Computed values

Task: estimate the MACE-MPA-0 (machine-learned potential) result for ordered Cs1.5Li1.5Bi (#166).
Answer: average volume per atom 42.4 Å³ per atom

Q: What does PET-OMAD-S (machine-learned potential) give for the Pd-Au-Cu compound Pd2AuCu3 (#123)?
A: The average volume per atom is 13.3 Å³ per atom.

Q: What does HSE06 give for BiSeO (#139) (at 2 GPa)?
A: The average volume per atom is 20.0 Å³ per atom.

Q: What does optB86b-vdW give for Hf2SnS2Se4 (#156)?
A: The average volume per atom is 24.3 Å³ per atom.

Q: What does r2SCAN give for HgZn7S6Te2 (P3m1)?
A: The average volume per atom is 22.5 Å³ per atom.

Task: estimate the PBEsol result for KRb2CuO2 (I4/mmm).
Answer: average volume per atom 23.2 Å³ per atom

Task: estimate the r2SCAN result for titanium diselenide (#11).
Answer: average volume per atom 23.5 Å³ per atom
Experiment gives TiSe2 (P-3m1) a volume of 21.60 Å³/atom (diffraction).

Q: What does MS2 give for Sr2SH2 (#139)?
A: The average volume per atom is 19.0 Å³ per atom.

Task: estimate the r2SCAN result for Ta3Al2Si4 (tantalum aluminum silicide) (#5).
Answer: average volume per atom 15.0 Å³ per atom

Q: What does r2SCAN+D3(BJ) give for TaW2MoSi8 (tantalum tungsten molybdenum silicide) (#47)?
A: The average volume per atom is 13.4 Å³ per atom.

Task: estimate the HSE06 result for Ge2Sn5C (#38).
Answer: average volume per atom 27.3 Å³ per atom

Q: What does r2SCAN give for HfTa2N (hafnium tantalum nitride) (#129)?
A: The average volume per atom is 15.1 Å³ per atom.

Task: estimate the PET-OMat-S (machine-learned potential) result for Cd2SnSiP4 (I-4) (+1.2% biaxial strain in the (110) plane).
Answer: average volume per atom 24.3 Å³ per atom

Q: What does PBEsol give for La3YPSbBi2 (Pm)?
A: The average volume per atom is 31.3 Å³ per atom.

Q: What does PET-OMat-S (machine-learned potential) give for Sn3Ge3Pb4 (R3m)?
A: The average volume per atom is 35.3 Å³ per atom.

Q: What does SevenNet-l3i5 (machine-learned potential) give for the Sr-Ru-Ga compound Sr2RuGa (#160)?
A: The average volume per atom is 34.1 Å³ per atom.